Computed values

CdO (Fm-3m), +2% biaxial strain in the (001) plane | PBEsol | volume 13 Å³ per atom [experimental value: unstrained CdO (Fm-3m): volume 12.95 Å³/atom (diffraction)]
TiRh7 (Fm-3m) | AM05 | volume 13 Å³ per atom
Cd2 S2 Se1 Sn1 (I4mm) | r²SCAN | volume 23 Å³ per atom
Co1 Cu1 S2 Y4 (Amm2), (001) in-plane biaxial strain of +1.5% | PBEsol | volume 21 Å³ per atom
ordered AcY₂O₄I₀.₅Br₀.₅ (I4/mmm) | MACE-MPA-0+D3(BJ) (machine-learned potential) | volume 19 Å³ per atom
Cd1 Ni5 (Cmmm) | PBEsol | volume 12 Å³ per atom
ordered TiSnS₂.₅Se₁.₅ (P3m1) | r2SCAN+D3(BJ) | volume 22 Å³ per atom
CdNb2O6 (C2/m), -3.6% biaxial strain in the (001) plane | PBEsol | volume 13 Å³ per atom
As1 Se1 Sn1 (Pnna) | r2SCAN+rVV10 | volume 29 Å³ per atom
NbMoIr6 (P-6m2), +0.8% uniaxial strain along [1-100] | PET-MAD-S 1.6 (machine-learned potential) | volume 15 Å³ per atom
Mo3Pd2 (I4/mmm) | rMS-RPBEl | volume 15 Å³ per atom
N1 Sc4 (Cmce) | r²SCAN | volume 20 Å³ per atom
ordered In₀.₇₅Ga₀.₂₅As₀.₇₅Sb₀.₂₅ (Amm2) | PBEsol | volume 28 Å³ per atom
Mo3 Se6 Te2 V1 (P3m1) | r2SCAN+D3(BJ) | volume 22 Å³ per atom
Ca2CrO4 (I4/mmm), spins alternating (110) planes | PBEsol | volume 11 Å³ per atom
Mo3 S2 Se2 Te2 (P3m1) | r2SCAN+D3(BJ) | volume 22 Å³ per atom